| Crystal | Space group | System | Method | Remark | Result | measured |
|---|---|---|---|---|---|---|
| HfTiGe2O8 | Imm2 | - | HSE12s | - | calculated smallest direct gap 3.853 eV | - |
| Al2Ni3PdTa2 | P3m1 | - | LDA | doubtful: the average over energy may be far from the value at the Fermi level itself, and can even change the other way | density of states within about 0.2 eV of the Fermi level 0.544 states/eV per atom | - |
| V2MnS6 | C2/m | - | rev-vdW-DF2 | - | density of states within about 0.2 eV of the Fermi level 0.348 states/eV per atom; spin polarisation near the Fermi level -24.19 %; largest spin moment on one atom 1.327 μB | - |
| LaAsO4 (lanthanum arsenate) | I4_1/amd | on the lattice of LaVO4 | GGA-PBEsol | - | elastic constant C33 272.1 GPa; elastic constant C44 38.44 GPa; Poisson's ratio (Hill average) 0.352; longitudinal speed of sound in a polycrystal 5.583 km/s; transverse speed of sound in a polycrystal 2.668 km/s; elastic Debye temperature 362.8 K | - |
| magnesium metagermanate ilmenite | - | - | HSE06 | - | volume 10 Å³ per atom | volume = 9.67 Å³/atom (diffraction) |
| SnO (stannous oxide) | Pmn2_1 | -0.5% biaxial strain in the (100) plane | TASK | - | calculated smallest direct gap 3.156 eV | unstrained SnO (P4/nmm): smallest direct gap = 2.5 eV |
| Ga2Mn2Si | P-3m1 | - | GGA-PBEsol | - | magnetic moment 0.7 μB per atom | - |
| Ga2Ni3Sc | P6_3/mmc | - | PET-OMat-S (machine-learned potential) | - | shear modulus (Hill average) 58.11 GPa; Young's modulus (Hill average) 152.2 GPa; elastic constant C11 236.9 GPa; elastic constant C12 114.9 GPa; elastic constant C13 82.14 GPa; elastic constant C33 184.0 GPa | - |
| GeHfO3 | Pm-3m | at 9 GPa | r²SCAN | - | volume 13 Å³ per atom | - |
| Ga3PtCd3Ge2 | P-62m | - | LDA | doubtful | density of states within about 0.2 eV of the Fermi level 0.443 states/eV per atom | - |
| Cu2ZrS3 | Cc | - | WC | doubtful: it includes the strain energy of another functional's geometry | formation energy -0.8 eV per atom | - |
| W2Mo5 | I4/mmm | - | HSE06 | - | calculated band gap 0.0 eV | - |